Simulation summary

| Crystal | Symmetry | System | Theory | Remark | Result | experimental value |
|---|---|---|---|---|---|---|
| ordered In0.5Al0.5N | #166 | (0001) biaxial strain, ε = -0.5% | GGA-PBEsol | - | lattice constant a 3.060 Å; lattice constant c 15.30 Å; density 6.817 g/cm³; mean distance to the nearest neighbour 2.133 Å; shortest distance from N to its first shell of neighbours 2.083 Å; longest distance from N to its first shell of neighbours 2.284 Å | - |
| Mn4ZnCdO8 | #22 | +3% equibiaxial strain in (001), other strain components zero | GGA-PBEsol | - | theoretical smallest direct gap 0.833 eV | - |
| Ti2Ta3C5 | #12 | ε_[010] = +1.5%, uniaxial | r2SCAN meta-GGA | - | density of states within about 0.2 eV of the Fermi level 0.286 states/eV per atom; energy relative to the unstrained cell 4.506 meV/atom; uniaxial stress, positive in tension 9.013 GPa | - |
| Zn5SSe2Te2 | #44 | - | GGA-PBEsol | - | volume 23.8 Å³/atom | - |
| GeSi5 | #156 | - | PBEsol0 | - | theoretical band gap 1.76 eV | - |
| K6O2BrI | #123 | - | SevenNet-0 (machine-learned potential) | - | formation energy -1.36 eV/atom | - |
| HfTe2 | P-3m1 | - | PBE+D3(BJ) | - | density 8.407 g/cm³; mean distance to the nearest neighbour 2.870 Å; lattice constant a 3.883 Å; lattice constant c 6.559 Å; mean distance from the Te site to its 3 nearest neighbours 2.870 Å | a = 3.951, c = 6.658 Å |
| Ni4PtCoFe4 | #6 | - | r2SCAN meta-GGA | doubtful: it includes the strain energy of another functional's geometry | formation energy -0.10 eV/atom | - |